Calculated properties

rVV10 predicts that C22H12N2O2S (P-1) (at 3 GPa) has a mean atomic volume of 8.7 Å³ per atom. In the lab, C22H12N2O2S (P-1) at ambient pressure shows a volume of 10.21 Å³/atom (173 K, diffraction).
WC gives tetragonal Zr₄VC₄ (I4/m, #87) an electronic DOS in a window of about ±0.2 eV centered on the Fermi energy of 0.516 states/eV per atom, a spin polarisation of the electronic states near the Fermi level of 9.66 % and a largest local spin magnetic moment μ_spin of 0.427 μB.
r2SCAN+D3(BJ) predicts that C2H6Br5SeTa (Cmc21) (at 2 GPa) has a lowest ω_opt(Γ) (< 0 if imaginary) of -25.82 cm^-1.
PBEsol predicts that rhombohedral Sc₄RhCo₂Cd (R3̄m, #166) has a mean atomic volume of 16.6 Å³ per atom.